{"formula": "tetragonal SrTiO3", "sg": "I4/mcm", "case": "-1% biaxial strain in the (001) plane", "xc": "DFT-PBEsol", "unit-cell parameter a [Å]": 5.441, "length of lattice vector c [Å]": 7.872, "density [g/cm^3]": 5.229, "average distance from each atom to its closest neighbor [Å]": 2.076, "smallest first-neighbour distance of strontium [Å]": 2.600, "largest Sr–ligand distance in the first coordination shell [Å]": 2.914, "experiment": "unstrained SrTiO3 (I4/mcm): a = 5.507, c = 7.796 Å (50 K); unstrained SrTiO3 (Pm-3m): density 5.13 g/cm³ (specific gravity)"}
{"formula": "Y2AgCd", "sg": "P4/mmm", "case": "+1.2% isotropic strain within the (001) plane", "xc": "DFT (r2SCAN)", "unit-cell parameter a [Å]": 3.706, "length of lattice vector c [Å]": 7.351, "density [g/cm^3]": 6.546, "average distance from each atom to its closest neighbor [Å]": 3.180, "smallest first-neighbour distance of cadmium [Å]": 3.244, "largest Cd–ligand distance in the first coordination shell [Å]": 3.706}
{"formula": "VReSe2Te2", "sg": "P-6m2", "xc": "rev-vdW-DF2", "unit-cell parameter a [Å]": 3.480, "length of lattice vector c [Å]": 13.06, "density [g/cm^3]": 7.878, "average distance from each atom to its closest neighbor [Å]": 2.609}
{"formula": "barium iron tantalate", "sg": "P4/mmm", "case": "-0.8% isotropic strain within the (001) plane", "xc": "DFT (r2SCAN)", "remark": "not the ground state", "unit-cell parameter a [Å]": 3.992, "length of lattice vector c [Å]": 8.389, "density [g/cm^3]": 7.545, "average distance from each atom to its closest neighbor [Å]": 2.141, "smallest first-neighbour distance of iron [Å]": 1.996, "largest Fe–ligand distance in the first coordination shell [Å]": 2.223}
{"formula": "TaNbMo2", "sg": "Pmmm", "case": "-1% isotropic strain within the (010) plane", "xc": "DFT (r2SCAN)", "unit-cell parameter a [Å]": 3.184, "length of lattice vector b [Å]": 4.517, "length of lattice vector c [Å]": 4.593, "density [g/cm^3]": 11.71, "average distance from each atom to its closest neighbor [Å]": 2.763, "smallest first-neighbour distance of niobium [Å]": 2.763}
{"formula": "Pd7Ge", "sg": "Fm-3m", "xc": "DFT (r2SCAN)", "unit-cell parameter a [Å]": 7.809, "density [g/cm^3]": 11.40, "average distance from each atom to its closest neighbor [Å]": 2.761}
{"formula": "uranium diantimonide", "sg": "P4/nmm", "xc": "DFT-PBEsol", "unit-cell parameter a [Å]": 4.250, "length of lattice vector c [Å]": 8.506, "density [g/cm^3]": 10.41, "average distance from each atom to its closest neighbor [Å]": 3.048, "smallest first-neighbour distance of antimony [Å]": 3.005, "largest Sb–ligand distance in the first coordination shell [Å]": 3.203, "experiment": "a = 4.272, c = 8.741 Å (Cu2Sb type), density 10.04 g/cm³ (tetragonal)"}
{"formula": "Zr3SSe3Te2", "sg": "P3m1", "case": "-1.2% isotropic strain within the (0001) plane", "xc": "r²SCAN+D3(BJ)", "unit-cell parameter a [Å]": 3.775, "length of lattice vector c [Å]": 19.16, "density [g/cm^3]": 5.602, "average distance from each atom to its closest neighbor [Å]": 2.698, "smallest first-neighbour distance of sulfur [Å]": 2.574, "largest S–ligand distance in the first coordination shell [Å]": 2.574}
{"formula": "D019 MoCo3", "case": "-1% [1-100] uniaxial strain", "xc": "DFT-PBEsol", "unit-cell parameter a [Å]": 5.006, "length of lattice vector c [Å]": 4.038, "density [g/cm^3]": 10.27, "average distance from each atom to its closest neighbor [Å]": 2.450, "smallest first-neighbour distance of molybdenum [Å]": 2.503, "largest Mo–ligand distance in the first coordination shell [Å]": 2.528, "experiment": "unstrained MoCo3 (κ, MgCd3 type, P63/mmc): a = 5.13, c = 4.119 Å"}
{"formula": "HfPdCu", "sg": "I4mm", "case": "-0.5% isotropic strain within the (110) plane", "xc": "DFT (r2SCAN)", "unit-cell parameter a [Å]": 3.375, "length of lattice vector c [Å]": 8.318, "density [g/cm^3]": 12.21, "average distance from each atom to its closest neighbor [Å]": 2.749, "smallest first-neighbour distance of hafnium [Å]": 2.753, "largest Hf–ligand distance in the first coordination shell [Å]": 2.772}
{"formula": "InCr4NiSe8", "sg": "F-43m", "xc": "DFT (r2SCAN)", "unit-cell parameter a [Å]": 10.60, "density [g/cm^3]": 5.647, "average distance from each atom to its closest neighbor [Å]": 2.502, "smallest first-neighbour distance of indium [Å]": 2.558, "largest In–ligand distance in the first coordination shell [Å]": 2.558}
{"formula": "Cu3IrIn8", "sg": "Pm-3m", "xc": "DFT (r2SCAN)", "unit-cell parameter a [Å]": 6.315, "density [g/cm^3]": 8.582, "average distance from each atom to its closest neighbor [Å]": 2.734, "smallest first-neighbour distance of copper [Å]": 2.734, "largest Cu–ligand distance in the first coordination shell [Å]": 2.734}